Calculated properties

Within DFT-PBEsol, TiHfO4 in P2_1/m is found to have a ΔHf of -3.4 eV per atom. Experimentally, TiHfO4 (orthorhombic alpha-PbO2 type, disordered, Pbcn) has a formation enthalpy of -2034 kJ/mol (powder, 298 K, oxide-melt solution calorimetry with tabulated oxide enthalpies).